Within DFT-PBEsol, YAgO2 (P6_3/mmc, no. 194) is found to have a VRH shear modulus G of 30.87 GPa, an aggregate Young's modulus Y (VRH) of 85.13 GPa, an elastic stiffness constant C11 of 177.7 GPa, an elastic stiffness constant C12 of 63.31 GPa and an elastic stiffness constant C13 of 83.19 GPa. layered perovskite Sr2TiO4 (-1.5% uniaxial strain along [001]) was studied in PET-MAD-S 1.6 (machine-learned potential), where its average κ_L at 300 K equals 5.822 W/m-K, its in-plane (⊥ c) lattice thermal conductivity at 300 K equals 6.485 W/m-K, its c-axis lattice thermal conductivity at 300 K equals 4.496 W/m-K and its direction-averaged lattice contribution to the thermal conductivity at 300 K with every element isotopically pure equals 5.840 W/m-K. Experiment gives Sr2TiO4 (I4/mmm) a thermal conductivity of 2.9 W/(m K) (film, 200 nm, along c, 295 K, time-domain thermoreflectance).